Simulation summary

Q: What does GGA-PBE give for calcium mercury phosphide (CaHgP) in P-62m, #189?
A: The atomic volume is 23.2 Å^3/atom.

Q: What does GFN1-xTB (tight binding) give for WMoS4 in P-6m2 (remark: doubtful: it relaxed to a cell whose proportions differ from the given one's by over 8%)?
A: The shear modulus (VRH average) is 30.93 GPa, the Hill-averaged Young's modulus is 79.07 GPa, the elastic constant C11 is 177.4 GPa, the elastic constant C12 is 40.63 GPa, the elastic constant C13 is 13.72 GPa and the elastic constant C33 is 85.79 GPa.

Q: What does GGA-PBEsol give for a (110)-oriented surface of SnSiGe2 in I-42d, #122 (6.2 Å slab, dangling bonds saturated with H)?
A: The electron affinity is 3.39 eV.

Q: What does GGA-PBEsol give for S incorporated on the N sublattice (S_N) in molybdenum mononitride (MoN) in P63/mmc, #194 (on 1 of 16 sublattice sites)?
A: The a-axis lattice constant is 2.858 Å, the length of lattice vector c is 11.40 Å, the average nearest-neighbor distance at the 6-coordinate dopant site is 2.292 Å and the lattice volume change on a per-atom basis is 2.790 %.

Q: What does GGA-PBEsol give for scandium indium nitride (Sc5In2N7) in C2/m, #12?
A: The calculated largest eigenvalue gap in the neighborhood of the Fermi level is 0.842 eV and the calculated HOMO-LUMO energy gap ΔEHL is 0.842 eV.

Q: What does TPSS give for Si3C in R-3m, #166?
A: The electronic density of states near the Fermi level (within about 0.4 eV) is 0.157 states/eV per atom.

Task: estimate the LAK result for Bi incorporated on the Se sublattice (Bi_Se) in GeSb2Se2Te2 in R-3m, #166 (on 1 of 8 sublattice sites).
Answer: electronic density of states near the Fermi level (within about 0.4 eV) 0.348 states/eV per atom

Q: What does GGA-PBEsol give for P incorporated on the C sublattice (P_C) (next to 6 Ta) in NbTaCN in P3m1, #156 (on 1 of 8 sublattice sites)?
A: The a-axis lattice constant is 3.144 Å, the length of lattice vector c is 10.55 Å, the average nearest-neighbor distance at the 6-coordinate dopant site is 2.356 Å and the lattice volume change on a per-atom basis is 3.054 %.

Task: estimate the GGA-PBE result for As incorporated on the Ge sublattice (As_Ge) in tantalum tin germanide (Ta6SnGe) in Pm-3, #200 (on 1 of 4 sublattice sites) (remark: doubtful: it includes the strain energy of another functional's geometry).
Answer: energy of substitution -0.04 eV

Task: estimate the GGA-PBE result for a (110)-oriented surface of calcium metavanadate (CaV2O6) in C2/m, #12 (t_film = 10.4 Å).
Answer: electron affinity 4.76 eV

Task: estimate the PBEsol+D3(BJ) result for a two-dimensional crystal of Bi2S2Se (remark: doubtful).
Answer: electron affinity 4.94 eV

Task: estimate the r²SCANh+D4 result for Ga9In3TeSe2S9 in P31m, #157.
Answer: calculated band gap 2.02 eV

Task: estimate the DFT-LDA result for a two-dimensional crystal of 2H-tin disulfide in P-3m1, #164 (thickness of 4 layers) (remark: doubtful: differences from other cells or methods may come from unequal k-meshes, smearings or other settings).
Answer: harmonic mean of the directional hole effective masses 1.663 m_e

Q: What does r²SCAN+rVV10 give for a two-dimensional crystal of niobium tungsten selenide (NbWSe4) in C2/m, #12 (1-layer)?
A: The electronic density of states near the Fermi level (within about 0.2 eV) is 0.526 states/eV per atom.

Q: What does GGA-PBE give for a (11-20)-oriented surface of CoPdO2 delafossite (t_film = 8.6 Å)?
A: The electronic density of states near the Fermi level (within about 0.2 eV) is 0.535 states/eV per atom.

Q: What does GGA-PBE give for cesium potassium tantalum chloride (Cs3KTa2Cl12) in P-4m2, #115?
A: The atomic volume is 32.1 Å^3/atom.

Task: estimate the GGA-PBEsol result for YCo4Ni in Cmmm (remark: doubtful).
Answer: electronic density of states near the Fermi level (within about 0.4 eV) 1.288 states/eV per atom

Q: What does MACE-MPA-0 (machine-learned potential) give for Sn substituting for Al (next to 6 Al and 6 Cu) in eta2-AlCu in C2/m (1 in 15)?
A: The energy of substitution is 1.14 eV.

Q: What does optB88-vdW give for Cu substituting for Ni in CoNiSi4 in R-3m (1 in 4) (remark: doubtful: it includes the strain energy of another functional's geometry)?
A: The energy of substitution is 1.82 eV.

Q: What does GGA-PBEsol give for a neutral Ag vacancy in SrAgNiAs2 in I-4m2 (under +2% of biaxial strain in the (001) plane, 25-atom cell)?
A: The electronic density of states near the Fermi level (within about 0.4 eV) is 0.472 states/eV per atom.

Task: estimate the GGA-PBE result for BaPtSb in P-6m2.
Answer: ΔEf -0.94 eV/atom

Task: estimate the r²SCAN result for a neutral Sb vacancy defect (Vac_Sb) (next to 1 Al and 3 Ga) in gallium aluminum antimonide (Ga2Al3Sb5) in Imm2, #44 (vs. pure elements, 30 atoms/cell).
Answer: formation energy E_f 3.52 eV

Task: estimate the PBE+D3(BJ) result for a two-dimensional crystal of AsSbSeTe2 in R3m, #160 (thickness of 3 layers).
Answer: mean nearest-neighbour distance 2.883 Å, thickness between the outermost atoms 26.08 Å and mean interlayer d-spacing 9.635 Å

Q: What does GGA-PBEsol give for a neutral O vacancy defect (Vac_O) in barium zirconium titanium oxide (Ba2ZrTiO6) in Fm-3m, #225 (supercell of 30 atoms) (remark: doubtful: the moment doesn't fit the electron count, so bands are partly filled on this k-mesh)?
A: The calculated largest eigenvalue gap in the neighborhood of the Fermi level is 1.653 eV and the calculated HOMO-LUMO energy gap ΔEHL is 0.000 eV.
Experiment gives undoped Ba2ZrTiO6 (alloy, Pm-3m) a band gap of 3.3 eV (diffuse reflectance).

Q: What does GGA-PBEsol give for a (110)-oriented surface of L10 GaMn (t_film = 15.1 Å)?
A: The surface formation energy is 1.73 J m⁻².

Task: estimate the HSE result for zincblende aluminum arsenide in F-43m, #216.
Answer: calculated smallest direct gap 2.849 eV
Experimentally, AlAs (F-43m) has a smallest direct gap of 3.02 eV (zincblende, 300 K, earlier measurement quoted from literature).

Task: estimate the r²SCAN result for O incorporated on the S sublattice (O_S) in zincblende zinc sulphide in F-43m, #216 (on 1 of 16 sublattice sites).
Answer: energy of substitution -0.75 eV

Q: What does PBE+D3(BJ) give for lithium copper indium telluride (LiCuIn2Te4) in I-4, #82?
A: The atomic volume is 31.1 Å^3/atom.

Task: estimate the GGA-PBEsol result for a neutral Sb vacancy defect (Vac_Sb) (site 2 of 2) in a sheet of GeSb2STe3 (supercell of 28 atoms) (remark: doubtful).
Answer: vacuum work function 5.25 eV

Task: estimate the HSE06@PBE result for a (11-20)-oriented surface of wurtzite gallium phosphide in P63mc, #186 (t_film = 3.8 Å).
Answer: calculated band gap 2.74 eV
When GaP (P63mc) is measured, the band gap is 2.19 eV (nanostructure, film, 10 K, photoluminescence excitation).

Q: What does GGA-PBEsol give for a (001)-oriented surface of WMo intermetallic in P21/m, #11 (t_film = 5.1 Å)?
A: The electronic density of states near the Fermi level (within about 0.2 eV) is 1.084 states/eV per atom.

Task: estimate the r²SCAN+D3(BJ) result for a two-dimensional crystal of In2TeSe in P63mc, #186 (thickness of 2 layers).
Answer: calculated smallest direct gap 1.247 eV